When the (010) surface of VWSi4 (Cmmm) (7.8 Å film) is calculated with DFT-PBE, the work function is 4.4 eV.
When the (001) surface of Ni3In2Bi2 (C2/m) (15.4 Å film) is calculated with vdW-DF-C09, the work function is 4.1 eV.
When a film with its surfaces parallel to the (0001) planes of K (elemental potassium) (~8 Å thick, outermost K replaced by Rb) is calculated with r2SCAN+D3(BJ), the work function is 2.3 eV.
We ran DFT-PBE on a (1 1 0)-oriented MnCrTe2 surface (P4/mmm, #123) (5.7 Å thick film) and found that its work function is 4.2 eV.
When a (010) film of WMoSi4 (about 8 Å thick ({001} on the underlying tetragonal axes), with As for the outermost Si) is calculated with DFT-PBE (remark: doubtful), the work function is 4.8 eV.
We ran DFT-PBEsol on a (11-20)-oriented Nb2CN surface (P-6m2, #187) (6.0 Å thick film) and found that its work function is 4.0 eV.
We ran DFT-PBE on a (1 1 0)-oriented CuAl2 surface (Immm, #71) (6.8 Å thick film) and found that its work function is 4.1 eV.
We ran PW91 on a 2D sheet of 2H graphite (carbon) (2-layer stack) (remark: doubtful) and found that its work function is 4.3 eV. Experiment gives C (graphene, P63/mmc) a work function of 4.6 eV (monolayer).
When a (1 0 0)-oriented NiPtSi surface (I-4m2, #119) (9.7 Å thick film) is calculated with DFT-r2SCAN, the work function is 5.1 eV.
We ran DFT-r2SCAN on a (1 0 0)-oriented CoRuGeSi surface (P21, #4) (9.3 Å thick film) (remark: doubtful) and found that its work function is 4.4 eV.
When a (10-10)-oriented Ti3CN2 surface (P-3m1, #164) (10.5 Å thick film) is calculated with optB88-vdW, the work function is 4.1 eV.
We ran DFT-PBEsol on a film with its surfaces parallel to the (110) planes of PdAsSe (approximately 9 Å thick) and found that its work function is 5.1 eV.